Calculated properties

Crystal; Symmetry; System; Theory; Remark; Result; observed
Co2 Ge2 Th1; #129; -; r2SCAN meta-GGA; -; average volume per atom 16.4 Å³ per atom; -
O3 W1; #129; +1.5% uniaxial strain parallel to [001]; PET-OMat-S (machine-learned potential); without LO-TO splitting; highest phonon wavenumber at q = 0 (without LO–TO splitting) 992 cm⁻¹; -
WSeTe; P63mc; +1.5% biaxial strain in the (0001) plane; rev-vdW-DF2; -; calculated band-gap energy 0.61 eV; -
SnO2; P3221; -; PET-OMat-S (machine-learned potential); -; average volume per atom 18.0 Å³ per atom; SnO2 (P42/mnm): volume = 11.91 Å³/atom (diffraction)
O6 Pb2 Sn1 Ti1; #25; -; r²SCAN0; -; calculated band-gap energy 4.19 eV; -
Co1 Mn1 Ni1 Pd1; #25; +4.5% isotropic strain within the (001) plane; MACE-MPA-0 (machine-learned potential); -; average volume per atom 13.7 Å³ per atom; -
Hf1 Te2; #164; -; PBE+D3(BJ); -; "crystal density 8.408 g/cm^3; average nearest-neighbor distance 2.870 Å; cell parameter a 3.883 Å; lattice parameter c 6.561 Å; mean distance between the tellurium site and the 3 closest atoms 2.870 Å"; a = 3.951, c = 6.659 Å (CdI2 type)
Pd2 Si1; #225; +1.5% isotropic strain within the (001) plane; GGA-PBE; -; "density of states N(E) averaged over approximately E_F ± 0.2 eV 0.478 states/eV per atom; avg. Fermi velocity v_F 6.656 10⁵ m/s; E_strained − E_unstrained -1.147 meV per atom; average in-plane normal stress (+ tensile, − compressive) 1.351 GPa"; -
ordered Sn0.2Si0.8C; #160; +3% isotropic strain within the (0001) plane; PET-OMAD-S+D3(BJ) (machine-learned potential); -; average volume per atom 11.8 Å³ per atom; -
Ba3 O9 Ti2 Zr1; #123; sheared by +3% between the [110] and [001] axes; r2SCAN meta-GGA; -; effective mass of electrons 0.71 m_0; -
ordered CoGe0.25Si0.75; #146; -0.75% isotropic strain within the (0001) plane; PET-OMAD-S (machine-learned potential); -; average volume per atom 10.8 Å³ per atom; -
rhombohedral Sb; #166; at 0.5 GPa; SevenNet-l3i5 (machine-learned potential); -; average volume per atom 31.7 Å³ per atom; Sb (R-3m) at ambient pressure: volume = 30.20 Å³/atom (diffraction)
Ag2 Nb1; #139; at 9 GPa; GGA-PBE; -; "density of states N(E) averaged over approximately E_F ± 0.2 eV 0.642 states/eV per atom; avg. Fermi velocity v_F 5.933 10⁵ m/s"; -
ordered Sn0.5Si0.5O2; #82; -; optB88-vdW; -; enthalpy of formation -2.01 eV/atom; -
Cu1 Na1 S4 Y2; #63; -0.75% uniaxial strain parallel to [001]; MACE-MPA-0+D3(BJ) (machine-learned potential); -; average volume per atom 20.8 Å³ per atom; -
Au5 Zn1; #155; -; PET-OMat-S (machine-learned potential); -; enthalpy of formation -0.09 eV/atom; -
LiBr; I4/mmm; on the lattice of LiCl; DFT-LDA; -; minimum optical phonon frequency ω_min at the Γ point (imaginary modes negative) 66.06 cm⁻¹; -
zinc-blende CdTe; #216; +0.5% uniaxial strain parallel to [111]; GGA-PBEsol; -; average volume per atom 34.3 Å³ per atom; unstrained CdTe (F-43m): volume = 34.01 Å³/atom (diffraction)
fcc Ca; -; at 8 GPa; GGA-PBE; -; "cell parameter a 5.014 Å; crystal density 2.112 g/cm^3; average nearest-neighbor distance 3.546 Å; smallest first-neighbour distance of calcium 3.546 Å; maximum first-shell bond length around calcium 3.546 Å; volume change -25.25 %"; "Ca (fcc, Fm-3m) at ambient pressure: a = 5.59 Å (298 K); Ca (α, Fm-3m) at ambient pressure: density = 1.55 g/cm³ (300 K)"
Mg5 S6 Zn1; #12; -2% uniaxial strain parallel to [100]; HSE06@PBE; -; calculated E_g^dir 3.219 eV; -
S2 Zr1; -; nanosheet, lattice parameters set to ZrSe2 values; GGA-PBEsol; -; CBM depth below vacuum 5.95 eV; -
FeCo3S8; R-3; -; GGA-PBEsol; -; average volume per atom 13.0 Å³ per atom; -
Mg1 O6 Ta2; #136; at 12 GPa; revPBE; -; effective mass of electrons 1.32 m_0; -
Al2 As3 Ga1; #156; +2% isotropic strain within the (11-20) plane; GGA-PBEsol; -; average volume per atom 23.6 Å³ per atom; -
ThTc2Si2; I4/mmm; +1.6% biaxial strain in the (001) plane, other dimensions held; r2SCAN meta-GGA; without LO-TO splitting; highest phonon wavenumber at q = 0 (without LO–TO splitting) 374 cm⁻¹; -
orthorhombic tridymite (SiO2); #20; -1.2% isotropic strain within the (001) plane; HSE06@PBE; -; calculated band-gap energy 7.37 eV; unstrained SiO2 (phase not stated): band gap = 9.0 eV (300 K)
ordered Mg0.5Zn0.5Cl2; #10; lattice parameters set to MgCdCl4 values; PBE+D3(BJ); -; static ε_r 8.3; -
α-Bi2SeO5; #39; -; PBE+D3(BJ); -; maximum first-shell bond length around selenium 1.754 Å; -
O6 Pb2 Ru1 Zr1; #225; -; r2SCAN meta-GGA; -; net magnetization 0.20 μ_B/atom; -
Cr1 Li1 O4 Ti1; #74; -; GGA-PBEsol; -; "cell parameter a 5.781 Å; b-axis lattice constant 5.906 Å; lattice parameter c 8.222 Å; crystal density 4.041 g/cm^3; average nearest-neighbor distance 1.952 Å; smallest first-neighbour distance of chromium 1.972 Å"; -
defect chalcopyrite ZnGa2Se4; -; +3% biaxial (001) strain at constant perpendicular cell length; HSE06@PBE; -; calculated E_g^dir 1.990 eV; unstrained ZnGa2Se4 (defect chalcopyrite, I-4): band gap = 2.2 eV (298 K, approximate)
greenockite (CdS); -; -; HSE06@PBE; -; calculated band-gap energy 2.11 eV; band gap = 2.42 eV